r²SCAN run on tetragonal Co5Pt4 [No. 139] finished: volume = 13 Å³/atom
r²SCAN run on orthorhombic SrCo4In6 [No. 42] finished: volume = 21 Å³/atom
r²SCAN run on tetragonal VCu2 [No. 139] finished: volume = 12 Å³/atom
r²SCAN run on orthorhombic Pd3Pt2Zn [No. 65] finished: volume = 15 Å³/atom
r2SCAN+rVV10 run on triclinic C12H19BO4 [No. 2] finished: volume = 8 Å³/atom
r²SCAN run on orthorhombic V3GeN [No. 63] finished: volume = 12 Å³/atom
r2SCAN+rVV10 run on trigonal ordered SnI1.75Br0.25 [No. 156] finished: volume = 40 Å³/atom
r²SCAN run on trigonal CaNbVO6 [No. 163] finished: volume = 12 Å³/atom
r²SCAN run on orthorhombic NiIrVS4 [No. 74] finished: volume = 17 Å³/atom
r2SCAN+rVV10 run on triclinic As2I4 [No. 2] finished: volume = 38 Å³/atom
r2SCAN+rVV10 run on triclinic C10H7BF2N2O2 [No. 2] finished: volume = 10 Å³/atom; vs measured: volume = 10.22 Å³/atom (123 K, diffraction)
r²SCAN run on cubic Al3Si [No. 221] finished: volume = 15 Å³/atom
r²SCAN run on monoclinic Li2Ca3BiO6 [No. 12] finished: volume = 13 Å³/atom
r2SCAN+rVV10 run on monoclinic Cs3AcPu2Se6 [No. 12] finished: volume = 35 Å³/atom
r²SCAN run on tetragonal WPt6Ga [No. 123] finished: volume = 15 Å³/atom
r²SCAN run on tetragonal Co3Zn [No. 123] finished: volume = 11 Å³/atom
r2SCAN+U run on CuFeCr2O7 [P1] finished: volume = 12 Å³/atom
r2SCAN+rVV10 run on monoclinic C2H8N2 [No. 14] finished: volume = 7 Å³/atom; vs measured: volume = 6.74 Å³/atom (296 K, diffraction)
r²SCAN run on tetragonal La2Pd3InGe4 [No. 115] finished: volume = 20 Å³/atom
r²SCAN run on monoclinic Sr3CaCu [No. 11] finished: volume = 44 Å³/atom
r²SCAN run on LiSrB9O15 [R3c] finished: volume = 11 Å³/atom; vs measured: volume = 10.98 Å³/atom (diffraction)
r2SCAN+rVV10 run on orthorhombic Rb2NiS2 [No. 71] finished: volume = 24 Å³/atom
r2SCAN+U run on tetragonal CaFeSnF6 [No. 102] finished: volume = 16 Å³/atom
r2SCAN+rVV10 run on rhombohedral Y4TeS2 [No. 166] finished: volume = 25 Å³/atom